First-principles data

beta-PdBi₂ | PBE | formation energy: -0.21 eV per atom
BeZr₃N₄ (space group R3m, #160), wavelength: 633, thickness: 10 | r2SCAN, for the best-conducting or the mean polarisation | energy of the lowest plasmon for the best-conducting or the mean polarisation: 2.40 eV
LiPdGa₂ (space group Fm3̄m, #225) | PBEsol | coherence length without defects: 3169 nm | product of λ and the phonons' mean square energy: 125 meV² | London penetration depth without defects: 33 nm | logarithmic mean energy of the phonons that couple: 11.8 meV
YbGaAl (space group P-3m1) | r2SCAN | formation energy: -0.55 eV per atom
OsBe₂ (space group Fd3̄m, #227) | PBEsol | density: 12.16 g/cm³ | states at Fermi level: 0.48 per eV per atom
CaMgCd (space group P4/nmm, #129) | r2SCAN | share of sunlight that a flat surface absorbs: 24 % | plasmonic quality −ε1/ε2 at 800 nm: 0.89 | reflectance at 800 nm: 76 % | transmittance of daylight through a film 10 nm thick: 44 % | contrast of the reflectance between polarisations at 800 nm: 5 points | ratio of the second-greatest to the greatest of the three principal plasma energies: 1
Bi2ScO4Cl (space group P4/mmm) | r2SCAN+rVV10 | density: 7.53 g/cm³ | energy above competing phases: 8 meV/atom | cohesive energy: 4.96 eV/atom
Ac₂AsO₄(N₃) (space group P1̄, #2) | r2SCAN+rVV10 | volume: 18.5 Å³ per atom
CaSiH (space group R3̄m, #166) | r2SCAN | logarithmic mean energy of the phonons that couple in r2SCAN: 27.4 meV | product of λ and the phonons' mean square energy in r2SCAN: 741 meV²
CaMgAg4 (space group Cmmm) | r2SCAN | formation energy: -0.20 eV per atom
Na₂HfF₆ (space group P3̄1m, #162) | r2SCAN | formation energy: -3.65 eV per atom
Na₄In₂H (space group Cmmm, #65) | r2SCAN+rVV10 | formation energy: -0.18 eV per atom
In₃Te₄Cl (space group Cm, #8) | r2SCAN+rVV10, averaged at 300 K | mean hole mass: 0.80 mₑ
B2O3 (space group P41212) | r2SCAN+rVV10 | change of the mean refractive index with pressure: 11.67 10⁻³ per GPa | largest acousto-optic figure of merit for longitudinal sound: 6.92 10⁻¹⁵ s³/kg | largest Brillouin figure n⁷p²/ρv: 207.3 10⁻⁹ m² s/kg
Li₅CdO₃ (space group P2₁/m, #11) | HSE06 | calculated band gap: 1.53 eV
YNiAl₃ (space group Pnma, #62) | r2SCAN | formation energy: -0.63 eV per atom [expt.: formation enthalpy -299 kJ/mol (high-temperature direct synthesis calorimetry)]
SrIn₆Bi (space group P4/mmm, #123) | r2SCAN, from the optical spectrum | plasma energy of the free electrons: 6.44 eV
Tl₂PdCl₄ (space group P4/mmm, #123) | r2SCAN | density: 5.04 g/cm³ | energy above competing phases: -8 meV/atom | cohesive energy: 2.93 eV/atom
MoO₃ (space group Cm, #8) | HSE06 | calculated least direct gap: 3.84 eV [expt.: MoO3 (orthorhombic alpha-MoO3, Pnma): smallest direct gap 3.2 eV (nanostructure, diffuse reflectance spectroscopy)]
SnNbS₂ (space group P6₃/mmc, #194) | rev-vdW-DF2 | formation energy: -0.98 eV per atom
AlGeTe₃ (space group P3̄1m, #162) | Boltzmann equation in r2SCAN+D4 | mean lattice thermal conductivity at 300 K by the Boltzmann equation in r2SCAN: 3.75 W/(m K) | lattice thermal conductivity in its worst direction at 300 K by the Boltzmann equation in r2SCAN: 0.94 W/(m K) | share of the lattice thermal conductivity that is tunnelling between modes at 300 K by the Boltzmann equation in r2SCAN: 4 %
CdCN₂ (space group R3̄m, #166) | r2SCAN | static dielectric constant: 11.1
Cs₄AgCl₃ (space group P4/mmm, #123) | HSE06 | calculated least direct gap: 1.99 eV
Ga₅Sn₂As₇I₂ (space group Imm2, #44) | r2SCAN+rVV10, averaged at 300 K | mean hole mass: 0.56 mₑ